- Ir1 Re3 (I4/mmm), +1% equibiaxial strain in (001): DFT-PBE density of electronic states g(E) within roughly 0.2 eV on either side of the Fermi level 0.774 states/eV per atom, Fermi velocity averaged over the Fermi surface 5.539 10⁵ m/s, total energy per atom referenced to zero strain 5.412 meV atom⁻¹, average in-plane stress (tensile positive) 5.592 GPa
- FeSi-type RuSi, at a pressure of 3 GPa: PET-OMat-S (machine-learned potential) lowest ω_opt(Γ) (< 0 if imaginary) 129.7 cm^-1
- Ni4GaGe3 (Pmc21): DFT-PBE magnetic moment per atom 0.00 μ_B/atom
- ordered W0.75Mo0.25Se2 (Pmm2), -3% [010] uniaxial strain: GFN1-xTB (tight binding) cell volume per atom 18.6 Å³ per atom
- γ-TiCu: EAM (force field) (remark: without LO-TO splitting) highest Γ-point phonon frequency 267 cm^-1
- Pb4 Se1 Sn1 Te4 (R3m): revTPSS computed minimum direct energy gap 0.526 eV
- P4 Ta2 V1 W1 (P3m1): SevenNet-l3i5 (machine-learned potential) elastic stiffness constant C44 141.1 GPa
- Hf2 Nb1 O9 Sr3 (P4/mmm): DFT-PBEsol formation energy -3.29 eV atom⁻¹
- rock-salt BaSe (Fm-3m): PET-MAD-S 1.6 (machine-learned potential) cell volume per atom 36.5 Å³ per atom [measured: volume = 35.94 Å³/atom (diffraction)]
- C2 Si1 W1 (P63mc): DFT-PBEsol density of electronic states g(E) within roughly 0.2 eV on either side of the Fermi level 0.366 states/eV per atom
- Pb2SeTe, sheet: HSE03 electron affinity 3.39 eV
- Y2ScInN4 (R-3m), +3% biaxial strain in the (10-10) plane: DFT-r2SCAN (remark: doubtful) CBM effective mass 0.48 m_0